DFT results

r²SCAN run on SrGa₄O₇ (space group No. 15) finished: mean atomic volume = 14.2 Å^3/atom [lab value: volume = 14.11 Å³/atom (diffraction)]
rev-vdW-DF2 run on LuSbSe (space group No. 129) finished: formation energy = -1.20 eV per atom
r²SCAN+rVV10 run on RbRh₂P₂ (space group No. 123) finished: formation energy = -0.50 eV per atom
r²SCAN run on Mg3Pt3Ge2Bi (space group I-4m2) finished: hyperbolic bandwidth = 0.00 eV, chroma in the L*a*b* color space = 43, CIE L* = 83, a* (+ red, − green) = 1, CIELAB b* = 43, minimum plasma energy over polarizations = 4.37 eV
HSE run on Rb2CdCr2O8·2H2O (space group P-1) finished: theoretical band gap = 4.12 eV
r²SCAN run on CaTlBi (space group No. 216) finished: theoretical Eg^dir = 0.77 eV
r²SCAN run on Au2Hg (space group Cmcm) finished: ρ = 17.53 g cm⁻³, decomposition energy (negative if stable) = 76 meV atom⁻¹, E_coh = 2.38 eV per atom, total DOS at the Fermi energy = 0.30 per eV per atom
DD-r²SCANH run on K₃NaS₃Cl₂ (space group No. 31) finished: minimum direct energy gap less the fundamental gap with the dielectric-dependent hybrid DD-r²SCANH = 0.08 eV